Task: estimate the optB88-vdW result for the (010) surface of Ca3Zn2Ge4 in C2/m (8.4 Å film).
Answer: density of states within about 0.2 eV of the Fermi level 0.351 states/eV per atom

Task: estimate the MACE-MPA-0 (machine-learned potential) result for Co3Nb in Pmmn, no. 59.
Answer: shear modulus (Hill average) 81.20 GPa, Young's modulus (Hill average) 216.8 GPa, Poisson's ratio (Hill average) 0.335, longitudinal speed of sound in a polycrystal 6.002 km/s, transverse speed of sound in a polycrystal 2.989 km/s and elastic Debye temperature 432.4 K

Q: What does r²SCAN give for substitutional Cr on the Zn site (CrZn) in wurtzite zinc telluride (1 in 18)?
A: The lattice constant a is 4.311 Å, the lattice constant c is 7.134 Å, the mean distance from the doped site to its 4 nearest neighbours is 2.706 Å and the change in volume per atom is 0.417 %.

Task: estimate the TASK result for lutetium pyrosilicate in P4_12_12, no. 92.
Answer: theoretical widest gap near the Fermi level 7.387 eV and theoretical gap between filled and empty levels 7.387 eV
Experiment gives Lu2Si2O7 (C2/m) an optical gap of 7.15 eV (10 K, exciton peak in synchrotron VUV luminescence excitation).